Simulation summary

* hexagonal Mg2Ni (space group P6222): r2SCAN+rVV10 (remark: doubtful: it includes the strain energy of another functional's geometry) ΔE_f -0.12 eV/atom; vs lab value: formation enthalpy = -51.9 kJ/mol
* α-SrSi₂: DFT-PBEsol ΔE_f -0.41 eV/atom; vs lab value: SrSi2 (I41/amd): formation enthalpy = -120.9 kJ/mol, or -0.4177 eV/atom (298 K, Knudsen effusion mass spectrometry and weight loss)
* hexagonal BiAg₂Au (space group P6̄m2, No. 187): DFT-PBE ΔE_f 0.17 eV/atom
* tetragonal ordered Ca₀.₅Sr₀.₅HfO₃ (space group P4/mmm, No. 123): DFT-PBEsol (remark: doubtful) ΔE_f -3.31 eV/atom